Calculated properties

Sn3SrSb4 [Pnma] by r2SCAN+rVV10 → volume per atom 32.1 A^3/atom
Sc2Dy3S7(001) surface [C2/m] by DFT-r2SCAN → γ_surf 0.71 J m-2
GaNbGe [Cmcm] by r2SCAN+rVV10 → density 8.07 g/cm^3, signed distance to the hull of all other phases (positive above) 16 meV atom⁻¹, cohesive energy Ec 5.00 eV per atom, N(EF) 0.24 per eV per atom
V4SnO12 [C2] by DFT-r2SCAN → bulk modulus B 45 GPa
MgK6O4 [P63mc] by r2SCAN+rVV10 → volume per atom 18.1 A^3/atom
spinel SnInCuS4 [Imma] by DD-r2SCANH with spin-orbit coupling → excess of the smallest direct bandgap over the fundamental bandgap at the DD-r2SCANH level 0.14 eV
MnRh6Zn5 [Cmmm] by DFT-r2SCAN → bulk modulus B 192 GPa
hexagonal Gd2O3 [P-3m1] by DFT-HSE06 → calculated minimum vertical gap between the valence and conduction bands 5.85 eV, calculated band gap with SOC 5.56 eV [measured: Gd2O3 (C2/m): optical gap 5.1 eV (roughly, at an unstated temperature, by electron energy-loss spectroscopy, on a thinned polycrystal); Gd2O3 (cubic, Ia-3): band gap 5.4 eV]
BaSeF [C2/m] by r2SCAN+rVV10 → density 5.40 g/cm^3, signed distance to the hull of all other phases (positive above) -15 meV atom⁻¹, cohesive energy Ec 4.89 eV per atom
LiFeCl4 [P21/c] by r2SCAN+U+rVV10 → total magnetic moment per atom 0.00 Bohr magnetons per atom
L21 AlHfCo2(111) surface by DFT-r2SCAN → γ_surf 2.71 J m-2
AgCu2SbTe4 [I-42m], (312) surface by r2SCAN+rVV10 → γ_surf 0.45 J m-2
Li4NpO5 [I4/m], neutral O vacancy, O-rich by r2SCAN+U → defect formation enthalpy ΔHf 3.98 eV
W7TiZn16O32(310) surface [C2] by r2SCAN+U (remark: perhaps lowered by a distortion) → γ_surf 0.54 J m-2
RhCo3 [P-6m2] by DFT-r2SCAN → density 9.93 g/cm^3, signed distance to the hull of all other phases (positive above) 67 meV atom⁻¹, cohesive energy Ec 4.85 eV per atom, N(EF) 0.78 per eV per atom
Hg2GeTe4 [I-4] by r2SCAN+rVV10 → shallow-donor binding energy in the hydrogenic effective-mass approximation 2.4 meV, donor Bohr radius 156.2 Å, static permittivity εs in the screened Coulomb potential of a point charge 18.9